With r²SCAN+rVV10, we obtain for AuTeCl7 in P-1, No. 2 a cell volume per atom of 27.8 Å³ per atom. As measured, it has a volume of 28.47 Å³/atom (diffraction).
Calculations on ScPd2In2 in P-3m1, No. 164 with r²SCAN yield an indium 5p occupation number per atom of 2.2 and a barycentre of the filled part of the In 5p band referenced to the Fermi energy of -2.89 eV.
With r²SCAN+rVV10 shifted to the HSE06 gap, we obtain for Ca2HgAs2 in Cmc2_1, No. 36 a RI (long-wavelength limit) of 3.32, a high-frequency dielectric constant of 11.0, a refractive index at a wavelength of 589 nm of 3.94, a static electronic birefringence of 0.218, a Δn(589 nm) of 0.324 and a direct absorption edge (α = 1 μm⁻¹) of 1.16 eV.
Calculations on Cs2WOF5 in I4mm, No. 107 with r²SCAN+U yield a mean atoms-in-molecules (AIM) basin volume for Cs of 35.9 Å^3, a mean atoms-in-molecules (AIM) basin volume for W of 9.7 Å^3, a mean atoms-in-molecules (AIM) basin volume for O of 18.3 Å^3 and a mean atoms-in-molecules (AIM) basin volume for F of 16.6 Å^3.
With r²SCAN, we obtain for Ca2YOsO6 in P21/c a NN Os–O separation of 1.96 Å, a NN Y–O separation of 2.22 Å and a NN Ca–O separation of 2.34 Å.
Calculations on Sr3TaO6 in C2/m with r²SCAN yield a volume dependence of the magnetic moment, ∂ln m/∂ln V of 0.28 and a B of 101 GPa.
With r²SCAN, we obtain for Ca3Ni2Sn3 in Cmcm, No. 63 a bare plasma frequency ωpl of 3.35 eV, a r.m.s. Fermi speed of 3.79 ×10⁵ m/s, a ρ0 × λ of 18.6 ×10⁻¹⁶ Ω m², a lowest free-carrier plasma energy of 2.70 eV, a maximum plasma frequency of 4.27 eV and a figure of merit ρλ along the optimal transport axis of 12.2 ×10⁻¹⁶ Ω m².
Calculations on Yb8Si11 in Imm2 with r²SCAN yield a calculated energy gap of 0.00 eV.
With r²SCAN, we obtain for CaPtBi in P6_3mc, No. 186 a Ca-site Vzz of 1.43 ×10²¹ V/m², an asymmetry parameter of the electric field gradient at Ca of 0.00, an absolute value of eQV_zz/h at the calcium nucleus of 1.41 MHz, a position of the highest-frequency peak in the calcium NQR spectrum of 0.303 MHz, a Bi-site Vzz of 27.0 ×10²¹ V/m² and an asymmetry parameter of the electric field gradient at Bi of 0.00.
Calculations on BaCo2Ga6Al3 in P6/mmm, No. 191 with r²SCAN yield a cell volume per atom of 17.3 Å³ per atom.
Calculations on Ba7Ir12B12 in R-3m, No. 166 with r²SCAN yield an optical dielectric constant (real part, 633 nm) of 11 and an imaginary part of the dielectric constant at a wavelength of 633 nm of 13.
Calculations on NbVW6 in Cmmm, No. 65 with r²SCAN yield a σ_abs/V for a small spherical nanoparticle in water at λ = 400–700 nm of 11 μm²/μm³ and a σ_abs/V for a small spherical nanoparticle in water at λ = 700–1350 nm of 4.2 μm²/μm³.